DFT results

Crystal; Symmetry; System; experiment; Theory; Theoretical energy gap [eV]
tetragonal SiGe5C2; P-42m; -; -; DFT-PBE; 0.0
monoclinic WMoSe4; Cm; -; Mo0.5W0.5Se2 (monolayer, P63/mmc): optical gap = 1.65 eV (monolayer, 12 K, photoluminescence); HSE06@PBE; 1.4
trigonal In2SeS; P-3m1; nanosheet, 2 monolayers; -; PBE+D2; 1.2
cubic K2TeCl6 (potassium hexachlorotellurate); Fm-3m; -; -; rSCAN; 2.8
trigonal Si3H; P-3m1; nanosheet, 1 ML; -; HSEsol; 1.5
GeSi2O6; C2; -; -; LAK; 5.3
MgSn3O4; Amm2; sheet, 2 layers; -; HSE06@PBE; 2.0
Al5P3As2; -; (100)-oriented slab, ~8 Å slab cut parallel to {110} of the cubic parent structure, with N occupying the outermost As sites; -; DFT-PBE; 1.3
eta-AuSn4 (001); Ccce; 9.8 Å slab; -; DFT (r2SCAN); 0.0
cubic MgCd3O4; P-43m; -; -; PBE+D3(BJ); 0.5
A-type yttrium(III) oxide (0001); -; 17.3 Å slab; bulk Y2O3 (cubic, Ia-3): band gap = 5.6 eV; DFT-PBEsol; 4.2
monoclinic Ga2Al2P3As; Cm; -; -; WC; 1.2
Pt3Se4S2; R3; sheet, 2 layers; -; PBE+D3(BJ); 0.3
TaWC2; P-6m2; -; -; DFT (LDA); 0.0
hexagonal NaSnN; P6_3mc; -; -; HSE06@PBE; 1.7
trigonal MgZn3S2Se2 (11-20); P3m1; 10.0 Å slab; -; PBE0@PBE; 3.9